Simulation summary

ScWOs [Imma]; r2SCAN+rVV10; volume: 17.3 Å³/atom
CaCu₂Ga₂ [P4/nmm]; r2SCAN; volume: 17.4 Å³/atom
TiSnSe₃ [Pnma]; r2SCAN+rVV10; formation energy: -0.96 eV/atom
Zn₂Sn₂SbP₃ (110) surface [C2]; r2SCAN (remark: may be polar); surface energy: 0.70 J/m2
Ba₇ZnW₈O₃₂ [P1]; r2SCAN; formation energy: -2.75 eV/atom
CuCdAsO4 [Cmcm]; r2SCAN; net magnetic moment: 0.00 μB/atom
MgCdO₂ [R3̄m]; HSE06; calculated band gap: 2.96 eV
PbLa16Ni7Ir8O48 [P-1]; r2SCAN+U (remark: the magnetic order is undecided); largest atomic moment: 1.68 μB; magnetisation: 0.05 T; size of the spin polarisation at Fermi level: 96 %; lead of parallel spins over the best other order: -4 meV per magnetic atom
Sr2Mg2P3 [C2/m]; r2SCAN; volume: 24.0 Å³/atom
NbON [I41md]; r2SCAN; shear modulus: 62 GPa; Young's modulus: 169 GPa
K₂Pb₃(CO₃)₃F₂ [P6₃/mmc]; HSE06; calculated band gap: 4.64 eV; vs observed: optical gap 4.32 eV (powder, UV-vis diffuse reflectance)
Cd₅TeS₄ [Cm]; HSE06; calculated least direct gap: 1.26 eV; calculated band gap with spin-orbit coupling: 1.19 eV; density: 4.98 g/cm³; energy above competing phases: 27 meV/atom; vs observed: CdS0.8Te0.2 (alloy): optical gap 2.0 eV (film, direct allowed transition, Tauc plot); CdS0.8Te0.2 (alloy, wurtzite, P63mc): optical gap 2.0 eV (film, direct allowed transition, optical transmission)
Sc₂TiPt₃ (213) surface [P4/mmm]; r2SCAN; surface energy: 1.47 J/m2
TaFeSi [Pnma]; LDA; shear modulus: 133 GPa; Young's modulus: 342 GPa
C₅H₃O₅N₃ [Pna2₁]; HSE06; calculated least direct gap: 3.52 eV
Fe₁₁Ti₅O₂₄ (010) surface [P1]; r2SCAN; surface energy: 1.20 J/m2
Cu2GaAlO4 [P-3m1]; r2SCAN+rVV10; shear modulus: 76 GPa; Young's modulus: 201 GPa
Li₂Cd₂W₂O₉ [P3̄c1]; HSEsol; calculated least direct gap: 3.91 eV; calculated band gap with spin-orbit coupling: 3.87 eV; density: 6.90 g/cm³; energy above competing phases: 49 meV/atom
wurtzite-stannite Li₂CdGeS₄; HSE06; volume: 21.3 Å³/atom; vs observed: volume 21.10 Å³/atom (296 K, diffraction)
Si(SeO₃)₂ [P2₁/c]; r2SCAN+D4; calculated band gap: 5.03 eV
Si2Se [Cmcm], interstitial Br; the study of a defect (r2SCAN+rVV10, against HSE06's band edges); defect's formation energy in mid-gap, under the growth that favours it: 2.67 eV; interstitial's formation energy in mid-gap, from its element: 1.56 eV
MgZr₃N [Cmcm]; r2SCAN; net magnetic moment: 0.00 μB/atom
HfNi₆Ge₄ (213̄1) surface [P6̄m2], no spin; r2SCAN; surface energy: 1.67 J/m2
Ga₄SiC₄ [P6₃mc]; HSE06; calculated least direct gap: 2.76 eV; calculated band gap with spin-orbit coupling: 1.66 eV